Computed values

[HSE06] AuNbTi [P4/nmm, no. 129], +2.4% [100] uniaxial strain: volume per atom = 17.3 Å3/atom
[HSE06] Zn2Cd2STeSe2 [Amm2, no. 38]: ρ = 5.265 g/cm^3, mean nearest-neighbour distance = 2.505 angstrom, unit-cell edge length a = 4.199 angstrom, lattice constant b = 8.412 angstrom, cell length c = 12.02 angstrom, mean Te–neighbor distance (4 nearest neighbors) = 2.694 angstrom
[LDA] Ba3AsBr3 [Pm-3m, no. 221] (remark: doubtful): direction-averaged optical dielectric constant = 6.830, static refractive index n(0) averaged over directions = 2.614
[SCAN] CdAu2Sr [R-3m, no. 166]: volume per atom = 24.6 Å3/atom
[HSE06] PdAg2Mg6 [P-3m1, no. 164], lattice parameters set to Mg6Rh2Pd values: density of states N(E) averaged over approximately EF ± 0.2 eV = 0.242 states/eV per atom
[r2SCAN] ordered Cs0.5Rb0.5S [Imm2, no. 44] (remark: doubtful): orientationally averaged effective hole mass (harmonic average) = 2.607 mₑ
[HSE06] GeSiCSn [Cc], at 2.5 GPa: unit-cell edge length a = 7.439 angstrom, lattice constant b = 7.440 angstrom, cell length c = 6.112 angstrom, ρ = 5.536 g/cm^3, mean nearest-neighbour distance = 2.101 angstrom, shortest Si–neighbor distance in the first coordination shell = 1.909 angstrom
[rev-vdW-DF2] AlNb2TiC3 [R3m, no. 160]: density of states N(E) averaged over approximately EF ± 0.2 eV = 0.631 states/eV per atom
[HSE06] PtGe2 [Pnnm, no. 58], +3.6% [001] uniaxial strain (remark: without LO-TO splitting): ω_max(Γ) = 246 1/cm
[SevenNet-0 (machine-learned potential)] SrRhSi [P4/nmm] (remark: doubtful: it relaxed to a cell whose proportions differ from the given one's by over 8%): K0 = 40 GPa
[r2SCAN] W [P6/mmm, no. 191]: lowest zone-centre optic mode frequency (negative when imaginary) = -226.5 1/cm
[WC] Sr2AlAu [Amm2]: volume per atom = 30.4 Å3/atom
[HSE06] ordered Mg0.25Zn0.75O [P3m1, no. 156], +2.25% strain along [0001], no Poisson relaxation: calculated direct band gap = 2.828 eV; vs lab value: Mg0.25Zn0.75O (alloy, P63mc): band gap 3.83 eV (film, optical absorption)
[r2SCAN+D3(BJ)-ATM] Lu2Ba3O7 [I4/mmm, no. 139], -1% biaxial strain parallel to (110): volume per atom = 16.4 Å3/atom
[rVV10] In2RaBr6 [R3, no. 146]: lowest zone-centre optic mode frequency (negative when imaginary) = 25.35 1/cm
[HSE06] MgScGa2 [P4/mmm]: E_form = -0.50 eV/atom
[r2SCAN+D3(BJ)] PN2F5 [P1] (remark: doubtful): K0 = 6 GPa
[LDA (VWN)] ordered Si0.5Sn0.5 [P63mc, no. 186]: calculated E_gap = 0.26 eV
[r2SCAN] Nb2RuNiSn2 [I-42d]: ρ = 8.619 g/cm^3, mean nearest-neighbour distance = 2.605 angstrom, unit-cell edge length a = 6.085 angstrom, cell length c = 12.13 angstrom, mean Nb-site bond distance (CN = 4) = 2.632 angstrom
[PBEsol] Al6Pt4RhRu [I4/mmm, no. 139]: lowest zone-centre optic mode frequency (negative when imaginary) = 56.05 1/cm
[MACE-MPA-0 (machine-learned potential)] Ga5NiLa [P4/mmm, no. 123]: lowest zone-centre optic mode frequency (negative when imaginary) = 40.49 1/cm
[LDA] Tl3Ca3Se2SCl3 [Cm, no. 8]: E_form = -1.65 eV/atom
[PBEsol] TlKO2 [R3m, no. 160]: calculated direct band gap = 0.993 eV
[PBEsol] Cd3ZnZr2Y2 [I4mm, no. 107]: density of states N(E) averaged over approximately EF ± 0.4 eV = 0.888 states/eV per atom, Hill-averaged shear modulus GH = 28.73 GPa, Young's modulus E in the Hill approximation = 77.25 GPa, highest phonon frequency at q = 0 for the cell used in the calculation = 187.6 1/cm, formation energy referenced to the P4/mmm phases of YZrZn2 and YZrCd2 = 14.74 meV per atom, Voigt-Reuss-Hill Poisson ratio ν_VRH = 0.344